Simulation summary

the (100) LaCu2GaGe surface in No. 129 (8.4 Å film) was studied in HISS (remark: doubtful: it includes the strain energy of another functional's geometry), where its γ_surf equals 1.4 J m-2. Within r2SCAN+D3(BJ), a neutral native nitrogen interstitial in Hf4ZrTiN6 in No. 143 (36-atom cell, from the pure elements) is found to have a defect formation enthalpy ΔH_f of 2.8 eV. Co5Cu in P-6m2 was studied in DFT (r2SCAN), where its cell parameter a equals 2.473 Å, its c-axis lattice parameter equals 12.27 Å, its density equals 9.157 g/cc, its mean NN distance equals 2.449 Å and its shortest interatomic distance d_min equals 2.438 Å. rock-salt zinc monoselenide was studied in DFT (r2SCAN), where its average volume per atom equals 19 Å3/atom. Measurements on ZnSe (F-43m) find a volume of 22.76 Å³/atom (diffraction). Sc4Cu3AgO8 in No. 166 was studied in DFT (PBEsol), where its average volume per atom equals 13 Å3/atom. Within hybrid DFT (HSE06), a neutral interstitial hydrogen atom in BaSr3Zn2 in No. 12 (36-atom cell, from the pure elements) (remark: doubtful: it includes the strain energy of another functional's geometry) is found to have a defect formation enthalpy ΔH_f of -0.7 eV. Within HLE16, the (010) surface of MgHg2Te3 in Imm2 (6.9 Å film) is found to have an EA of 5.0 eV. Sr2GeO4 in P21/c was studied in r2SCAN+D3(BJ) (remark: doubtful: it includes the strain energy of another functional's geometry), where its ΔH_f equals -2.8 eV per atom. Gallium substituting for aluminum (site 1 of 3) in InAl3N4 in No. 160 (1 in 12) was studied in RS-DDH, where its calculated largest eigenvalue gap in the neighborhood of the Fermi level equals 2.792 eV and its calculated energy gap between occupied and unoccupied states equals 2.792 eV. Within HSEsol, the (11-20) MgCd2Se2Te surface in No. 156 (4.4 Å film) is found to have an ionization potential of 6.4 eV. Ru4IrNi2 in No. 156 was studied in LDA (VWN), where its N(E) within ~0.4 eV of E_F equals 1.139 states/eV per atom. Within MACE-MPA-0 (machine-learned potential), Zr4CuGa in P4/mcc is found to have a ΔH_f of -0.3 eV per atom. The (100) surface of MgGa2Al2 in I4/mmm (4.1 Å film) was studied in PBEsol+D3(BJ), where its E_vac − E_F equals 4.2 eV. Within DFT (PBEsol), bismuth substituting for indium (site 2 of 2) in indium monoantimonide-IV in No. 63 (1 in 12) is found to have a cell parameter a of 6.051 Å, a unit-cell parameter b of 6.157 Å, a c-axis lattice parameter of 17.90 Å and a relative change in mean atomic volume of 1.985 %. A neutral vacant iodine site (5-fold site) in Li2MgI4 in No. 65 (42-atom cell) was studied in DFT (r2SCAN), where its average outward displacement of the defect's nearest neighbors equals 0.011 Å and its displacement d_max of the most displaced host atom equals 0.355 Å. Within DFT (r2SCAN), Ba3Hf2MnO9 in No. 164 is found to have a calculated largest eigenvalue gap in the neighborhood of the Fermi level of 2.574 eV and a calculated energy gap between occupied and unoccupied states of 2.574 eV. Lithium substituting for tin in hexagonal Ti3Sn (1 in 6) was studied in rMS-RPBEl, where its N(E) within ~0.4 eV of E_F equals 1.108 states/eV per atom. Within hybrid DFT (HSE06), the (110) MgHfZn2 surface in No. 225 (4.6 Å film) (remark: doubtful: it includes the strain energy of another functional's geometry) is found to have a γ_surf of 1.2 J m-2. The (100) surface of KBH4 in P42/nmc (9.3 Å film) was studied in HISS, where its calculated energy gap equals 7.1 eV. Lead substituting for iron in potassium monoferrite in No. 122 (1 in 8) was studied in B3PW91, where its calculated largest eigenvalue gap in the neighborhood of the Fermi level equals 1.929 eV, its calculated energy gap between occupied and unoccupied states equals 1.929 eV, its M_tot per cell equals 4 Bohr magnetons and its largest atomic spin magnetic moment equals 3.926 Bohr magnetons. Within hybrid DFT (HSE06), a two-dimensional (2D) nanosheet of HfS2Cl2 is found to have a calculated largest eigenvalue gap in the neighborhood of the Fermi level of 2.835 eV and a calculated energy gap between occupied and unoccupied states of 2.835 eV. Mn substituting for Ti in Ti3Zn3N in Fd-3m (1 in 12) was studied in GAM (remark: doubtful: it includes the strain energy of another functional's geometry), where its substitution energy equals 1.1 eV. Within hybrid DFT (HSE06), Fe8Co4SiGe3 in No. 215 (remark: doubtful: it includes the strain energy of another functional's geometry) is found to have a ΔE_mix vs. F-43m Fe2CoGe and F-43m Fe2CoSi of -6.458 meV/atom. Within MS-PBEl, bromine substituting for sulfur (site 2 of 6) in KP2BiS6 in No. 4 (1 in 24) (remark: doubtful: it includes the strain energy of another functional's geometry) is found to have a substitution energy of 0.8 eV. Within sX-LDA, a neutral vacant platinum site in PtSTe in No. 11 (24-atom cell) is found to have a N(E) within ~0.4 eV of E_F of 0.283 states/eV per atom. Within hybrid DFT (HSE06), dilithium carbonate in No. 194 is found to have a density of 2.141 g/cc, a mean NN distance of 1.603 Å, a cell parameter a of 4.879 Å, a c-axis lattice parameter of 5.561 Å and an average nearest-neighbor distance around Li (CN = 6) of 2.260 Å. Experimentally, Li2CO3 (C2/c) has a density of 2.11 g/cm³ (273 K). Within HSE06+D3(BJ), a two-dimensional (2D) nanosheet of Zr3TaSe8 in No. 12 (2 layers) is found to have a N(E) within ~0.2 eV of E_F of 0.248 states/eV per atom. Within DFT (r2SCAN), iron substituting for rhodium in Rh2AgSn4 in No. 166 (1 in 8) is found to have a cell parameter a of 4.286 Å, a c-axis lattice parameter of 27.98 Å, an average distance from the impurity site to the 8 nearest atoms of 2.710 Å and a relative change in mean atomic volume of 0.018 %. Within r2SCAN+D3(BJ), a sheet of In2Te5 in C2/m (3 layers) is found to have an EA of 4.1 eV. Within vdW-DF-cx, arsenic substituting for nickel (11-fold site) in dinickel germanide in No. 194 (1 in 24) is found to have a N(E) within ~0.4 eV of E_F of 0.530 states/eV per atom. Within hybrid DFT (HSE06), the (10-10) YAu4Zn3 surface in No. 166 (5.1 Å film) is found to have a calculated energy gap of 0.0 eV. NbPt in P4/mmm was studied in DFT (r2SCAN), where its N(E) within ~0.4 eV of E_F equals 0.582 states/eV per atom.